Cs5Na13(BO3)6 [P1] by r²SCAN => mass per unit volume 3.67 g/cm³, atomisation energy per atom 4.63 eV per atom
ScZr5C6 [C2/m], neutral C vacancy, C-rich by r²SCAN => formation energy E$_{f}$ 0.36 eV
BaSnF6 [R-3, #148], (11-20)-oriented surface, atoms: as cut, against: Si by band alignment (HSE06, as a correction to r2SCAN+rVV10) => HSE06 conduction-band discontinuity E$_{c}$ − E$_{c}$(Si) 1.04 eV, energy barrier for hole transfer from silicon calculated with the HSE06 hybrid functional 5.67 eV, lower of the electron and hole barrier heights from silicon calculated with HSE06 1.04 eV
Sr$_{18}$Zn$_{35}$Si$_{3}$P$_{34}$ [No. 156] by LAK => calculated energy band gap 0.83 eV
ScTa$_{27}$As$_{18}$S$_{18}$ [No. 8] by r²SCAN => formation enthalpy -0.94 eV per atom
W$_{19}$S$_{36}$ [No. 146] by r2SCAN+rVV10 => shear modulus of elasticity 39 GPa, elastic modulus (E) 96 GPa
Sr$_{16}$AcBi$_{7}$Sc$_{7}$TaO$_{48}$ [No. 2] by HSE => total magnetic moment per atom 0.00 μB/atom
K$_{4}$PbI$_{6}$ [No. 167] by DD-r2SCANH with spin-orbit coupling => DD-r²SCANH direct–fundamental gap difference E$_{g}$,dir − E$_{g}$ 0.04 eV
Sr3Ti2O7 [Pmm2] by r2SCAN+U => volume per atom 14.1 Å³ per atom; vs measured: Sr3Ti2O7 (I4/mmm): volume 12.92 Å³/atom (diffraction)
Nb4Ta26CsS4 [Fmmm] by r²SCAN => mass per unit volume 13.03 g/cm³, energy relative to the most stable decomposition products 64 meV per atom, atomisation energy per atom 7.25 eV per atom, N(E$_{F}$) 0.92 per eV per atom
Ba$_{3}$PO$_{2}$N$_{2}$F(110) surface [No. 15] by r²SCAN (remark: about 1.7 eV less on a face of like energy) => semilocal ionization energy 3.52 eV, χ (semilocal DFT) 0.11 eV
Al$_{4}$Sb$_{2}$Te$_{2}$Se [No. 36], carriers: holes by HSE => minimum effective mass of holes over all directions at the HSE06 level 0.71 m_0, m$_{h}$* in the heaviest direction (HSE06) 0.89 m_0, assured hole density-of-states effective mass (HSE06) 0.80 m_0, p-type Fermi surface complexity factor calculated with the HSE06 hybrid functional 1.0, assured N$_{v}$*K* for holes (HSE06) 1.0, minimum same-k energy spacing between the topmost valence band and the next near the valence band maximum in HSE06 0.01 eV
Zn$_{4}$Be$_{16}$Se$_{19}$ [No. 82] by r2SCAN+rVV10 => total magnetic moment per atom 0.00 μB/atom
Ti$_{3}$Nb$_{2}$WO$_{14}$(001) surface [No. 11] by r2SCAN+rVV10 => semilocal ionization energy 9.01 eV, χ (semilocal DFT) 7.39 eV
KBaSnTaO$_{6}$ [No. 216] by HSE => calculated energy band gap 5.27 eV
Pd3BeAl2 [Cmmm] by GGA-PBEsol => shear modulus of elasticity 43 GPa, elastic modulus (E) 120 GPa
SrLaAlTiO$_{6}$ [No. 216] by DD-RSH-CAM with spin-orbit coupling => calculated smallest vertical gap relative to the band gap E$_{g}$, both from DD-RSH-CAM 0.00 eV
K$_{2}$MgGeS$_{4}$ [No. 70] by r2SCAN+rVV10 => mass per unit volume 2.37 g/cm³, energy relative to the most stable decomposition products 33 meV per atom, atomisation energy per atom 3.73 eV per atom
TiPt$_{5}$Si [No. 8] by r²SCAN => volume per atom 15.3 Å³ per atom
CsSc$_{3}$Zr$_{4}$N$_{8}$ [No. 156] by r2SCAN+rVV10 => shear modulus of elasticity 112 GPa, elastic modulus (E) 279 GPa
LiTm$_{2}$PS$_{2}$(01$\bar{1}$2) surface [No. 164], against: TiO2 by G0W0 from r2SCAN, with the vacuum from r2SCAN (remark: 4f levels left out) => G₀W₀ ionisation potential (IP) 5.33 eV, G0W0 electron affinity 3.70 eV
VCo$_{3}$Si$_{6}$ [No. 116] by HSE => calculated energy band gap 0.00 eV
ScZr2N3 [P-3m1] by r²SCAN => bulk modulus K 246 GPa
Cs2Ca6Ag2SnSb3 [P4mm] by r2SCAN+rVV10 => area-weighted mean surface energy from the Wulff construction 0.38 J/m^2, proportion of the equilibrium particle surface occupied by the dominant facet type 60 %, flatness of the equilibrium crystal habit 3.31, crystal elongation from the Wulff construction 1, sphericity of the equilibrium crystal shape 0.73, formation energy at a particle size of 5 nm -0.689 eV per atom
LiCu$_{3}$Ti$_{2}$O$_{6}$ [No. 12] by HSE => calculated energy band gap 2.61 eV
LaRu$_{2}$Si [No. 62] by r2SCAN+rVV10 => mass per unit volume 8.75 g/cm³, energy relative to the most stable decomposition products 225 meV per atom, atomisation energy per atom 6.01 eV per atom, N(E$_{F}$) 1.00 per eV per atom
Ta$_{2}$CS$_{2}$ [No. 165] by r2SCAN+rVV10 => total magnetic moment per atom 0.00 μB/atom
Al$_{2}$Te$_{2}$Se [No. 6] by r2SCAN+rVV10 => formation enthalpy -0.65 eV per atom
Mo6Ta7CsN18 [P-62m] by r2SCAN+rVV10 => formation enthalpy -0.89 eV per atom
yttrium aluminium monoclinic (Y$_{4}$Al$_{2}$O$_{9}$), (11$\bar{1}$)-oriented surface by r²SCAN => E$_{surf}$ 1.38 J/m^2
Sc$_{2}$Nb$_{3}$Al$_{2}$Si$_{2}$(101) surface [No. 62] by r²SCAN => CH$_{4}$ adsorption energy ΔE$_{ads}$ in the molecular state from r2SCAN -0.29 eV
ZnSnS$_{2}$Cl$_{2}$ [No. 164] by r2SCAN+rVV10 => bulk modulus K 31 GPa